B1 barium monoxide was studied in DFT-PBEsol, where its static k value equals 102.0. Measurements on it find a static permittivity of 34 (at 248 and 333 K, 600 MHz).
The (0001) surface of Ti (space group P6/mmm) (12.1 Å film) was studied in DFT-PBEsol, where its work function φ equals 3.38 eV. Experimentally, Ti (P63/mmc) has a work function of 4.6 eV ((0001) face).
ε-indium(II) selenide was studied in HSE06@PBE, where its calculated minimum direct band gap equals 0.930 eV. Experiment gives it a band gap of 1.31 eV (4 K, near-band-edge photoluminescence peak).
Within LAK, YLuTaNbO8 (space group P2) (remark: doubtful: it includes the strain energy of another functional's geometry) is found to have an energy of mixing ΔE<sub>mix</sub> (reference states: Lu<sub>2</sub>TaNbO<sub>8</sub> and Y<sub>2</sub>TaNbO<sub>8</sub>, both in space group P2) of 1.144 meV per atom.
The V<sub>P</sub>[0] defect (site 2 of 2) in Ti<sub>2</sub>P (space group P-62m) (27-atom cell, P-rich) was studied in PET-MAD-S 1.6 (machine-learned potential), where its formation energy equals 3.90 eV.
WTaCN (space group Pmm2) was studied in DFT-PBEsol, where its cell length a equals 2.847 Å, its lattice parameter b equals 2.921 Å and its c equals 5.051 Å.
Within DFT-PBE, a (100) slab of V<sub>2</sub>Nb<sub>4</sub>C<sub>3</sub>N<sub>3</sub> (space group C2/m) (9.1 Å film) is found to have a density of electronic states g(E) within roughly 0.2 eV on either side of the Fermi level of 0.449 states/eV per atom.
Within DFT-PBE, a film with its surfaces parallel to the (11-20) planes of PdCo (about 8 Å thick, with Cu for the outermost Pd) is found to have a density of electronic states g(E) within roughly 0.2 eV on either side of the Fermi level of 1.026 states/eV per atom, a near-E<sub>F</sub> spin polarization of -78.84 % and a largest single-site spin moment (m<sub>max</sub>) of 1.900 μ_B.
Within DFT-HSE06, a (110) slab of monteponite (cadmium(II) oxide) (11.7 Å film) is found to have a calculated band gap of 0.40 eV. In the lab, CdO (Fm-3m) shows an optical gap of 2.29 eV (polycrystal, direct, Burstein-shifted, electron concentration 0.9 to 1.6e20 cm-3, photocurrent quantum yield spectra).
The As<sub>Si</sub> defect (site 2 of 2) in AgBa<sub>2</sub>Si<sub>3</sub> (space group Fddd) (1 in 12) was studied in DFT-PBE, where its cell length a equals 8.638 Å, its lattice parameter b equals 15.02 Å, its c equals 19.85 Å, its avg. dopant–NN distance (3 neighbors) equals 2.577 Å and its per-atom volume change ΔV/V<sub>0</sub> equals 0.197 %.
Within DFT (LDA), Al<sub>4</sub>SbPAs<sub>2</sub> (space group Pm) is found to have an energy of mixing ΔE<sub>mix</sub> (reference states: Al<sub>2</sub>PAs and Al<sub>2</sub>SbAs, both in space group Pmn21) of 18.09 meV per atom.
Within DFT-PBEsol, the S<sub>Cl</sub> defect in YOCl (yttrium oxide chloride) (space group P4/nmm) (under -1.5% of biaxial strain in the (001) plane, 1 in 8) is found to have a calculated largest eigenvalue gap in the neighborhood of the Fermi level of 3.769 eV and a calculated occupied-unoccupied gap of 0.200 eV.